First-principles data

Q: What does MACE-MPA-0 (machine-learned potential) give for Ni<sub>3</sub>Pt<sub>3</sub>Fe<sub>2</sub> (C2/m)?
A: The lowest optical phonon frequency at Γ (imaginary shown as negative) is 58.58 cm⁻¹.

Task: estimate the PBEsol result for Ga<sub>2</sub>NiLa (Cmmm) (under 9 GPa).
Answer: near-Fermi-level density of states (DOS, window half-width ≈ 0.2 eV) 0.688 states/eV per atom

Task: estimate the PBE result for LiInO (P4/mmm) ((110) plane strained biaxially by -1.6%).
Answer: near-Fermi-level density of states (DOS, window half-width ≈ 0.2 eV) 0.141 states/eV per atom

Q: What does PBE give for InAl<sub>2</sub>Ni (P2/m) ((001) plane strained biaxially by +2.4%) (remark: doubtful)?
A: The E<sub>strained</sub> − E<sub>unstrained</sub> is 7.743 meV atom⁻¹.

Task: estimate the WC result for CoMnHf (Imma) (remark: not the ground state).
Answer: net magnetization 0.4 μB per atom

Q: What does PET-OMat-S (machine-learned potential) give for MnNi2 (I4/mmm) (remark: without LO-TO splitting)?
A: The highest Γ-point phonon frequency is 261 cm⁻¹.

As measured, unstrained Ni0.75Pd0.25 (alloy, Fm-3m) has a saturation moment per atom of 0.59 μB.
Task: estimate the PBE result for Ni<sub>3</sub>Pd (C2/m) (+2.4% [001] uniaxial strain, lateral dimensions fixed).
Answer: net magnetization 0.6 μB per atom

Task: estimate the PBE+D3(BJ) result for PbSrAsI (Pmm2).
Answer: cell parameter a 4.340 Å, unit-cell parameter b 5.015 Å, c-axis lattice parameter 8.316 Å, ρ 4.557 g/cm^3 and mean NN distance 2.940 Å

Task: estimate the PET-OMAD-S (machine-learned potential) result for MoW<sub>2</sub>O<sub>9</sub> (Cmmm) (applied [010]–[100] shear of +3.38%).
Answer: E<sub>strained</sub> − E<sub>unstrained</sub> 7.339 meV atom⁻¹ and τ 4.609 GPa

Q: What does HSEsol give for ordered GaSe<sub>0.5</sub>S<sub>0.5</sub> (P-6m2) (under 2 GPa)?
A: The computed lowest direct bandgap is 1.974 eV.

Task: estimate the PBEsol result for layered TiLiO<sub>2</sub>.
Answer: average volume per atom 9 Å^3/atom

Q: What does PBEsol give for AlGa<sub>5</sub>N<sub>2</sub>P<sub>4</sub> (Cm) (-3% [010] uniaxial strain, lateral dimensions fixed)?
A: The E<sub>strained</sub> − E<sub>unstrained</sub> is 9.271 meV atom⁻¹ and the applied uniaxial stress (σ > 0 for tension) is -5.973 GPa.

Q: What does HSE03 give for W2TaReS8 (P-6m2)?
A: The computed energy band gap is 0.0 eV.

Task: estimate the rigid-ion Morse (force field) result for tetragonal BTO (+2.4% [110] uniaxial strain, lateral dimensions fixed) (remark: doubtful).
Answer: E<sub>strained</sub> − E<sub>unstrained</sub> 6.747 meV atom⁻¹ and applied uniaxial stress (σ > 0 for tension) 6.834 GPa

Task: estimate the r²SCAN result for Ni3Ag3Sn2 (Pm).
Answer: near-Fermi-level density of states (DOS, window half-width ≈ 0.2 eV) 0.495 states/eV per atom

Task: estimate the SevenNet-l3i5+D3(BJ) (machine-learned potential) result for potassium hexachloroniobate(V) (F-43m) ((001) plane strained biaxially by +2.4%).
Answer: average volume per atom 30 Å^3/atom